r2SCAN+rVV10 run on CrB-type CaSi in Cmcm, (010) surface finished: E_vac − EF = 2.0 eV
r2SCAN+rVV10 run on trigonal BaGa2H2 in #164 finished: atomic volume = 17 Å³/atom [experiment: volume = 17.40 Å³/atom (diffraction)]
RPBE run on tetragonal Nd4Ru3OsSi4 in #115, (001) facet finished: dissociation barrier of adsorbed N2 (RPBE) = 1.15 eV, activation barrier Ea for dissociating gaseous N2 on the surface, calculated with the RPBE functional = 0.90 eV, E_ads(dissociated N2, adjacent fragments, RPBE) = 0.14 eV, DFT-RPBE transition state energy for dissociative chemisorption of N2 = 0.90 eV, RPBE molecular adsorption energy of N2 = -0.25 eV
DFT-r2SCAN run on ScPO4 in Cmcm, (110) surface, another cut finished: surface energy σ = 1.7 J/m^2
r2SCAN+rVV10 run on tetragonal BaGdSb in #139 finished: volumetric mass density = 6.40 g/cc, energy relative to the most stable decomposition products = 20 meV/atom, cohesive energy of the solid = 4.17 eV per atom, electronic density of states at the Fermi level N(EF) = 0.72 per eV per atom
DFT-r2SCAN run on tetragonal Cd4OF6 in #137 finished: volumetric mass density = 6.31 g/cc, energy relative to the most stable decomposition products = -4 meV/atom, cohesive energy of the solid = 3.40 eV per atom
DFT-r2SCAN run on Th4Rh4PbSn in Pmmm finished: formation energy from the elements = -0.8 eV per atom
DFT-r2SCAN run on orthorhombic K7AgSc8Cl16F16 in #42 finished: formation energy from the elements = -3.1 eV per atom
r2SCAN+rVV10 run on orthorhombic Cs2Zn5O6 in #22, (001) facet, different surface termination (remark: may be polar) finished: surface energy σ = 1.0 J/m^2
HSE06 defect energies in mass action run on WS2 with 34% WSe2, doped with 10^20.55 cm⁻³ Nb, grown at 1100 °C with anion share 0.72 finished: log10 hole carrier concentration (cm-3) = 20.55, log₁₀(solubility/cm⁻³) = 20.77, dopant supersaturation = -0.149 eV
DFT-HSE06 run on orthorhombic ZnIn2Se4 in #25 finished: calculated E_gap = 1.0 eV [experiment: ZnIn2Se4 (defect chalcopyrite, I-4): band gap = 1.82 eV (photoelectric)]
DFT-PBE run on NbN gate on 2.5 nm HfO2 with a 0.4 nm SiO2 interfacial layer, 3 N in the oxygen plane and 4 Re in the plane of contact finished: interfacial work of separation = 6.24 J/m^2
DFT-r2SCAN run on cubic Ca2SnSe4 in #227 finished: volumetric mass density = 4.22 g/cc, energy relative to the most stable decomposition products = 114 meV/atom, cohesive energy of the solid = 3.90 eV per atom
HSE06, with the vacuum from r2SCAN+rVV10 run on TlPb2O2Br in P4/nmm, (001) surface finished: HSE06 ionization potential = 3.30 eV, E_vac − E_CBM (HSE06, most stable face) = 2.03 eV
DFT-r2SCAN run on CuTaTc2S4 in P-1 finished: magnetic moment per atom = 0.0 μB/atom
DFT-PBEsol run on Sb in Cu at 300 °C finished: impurity–vacancy binding energy = 0.471 eV, impurity–vacancy exchange barrier = 0.455 eV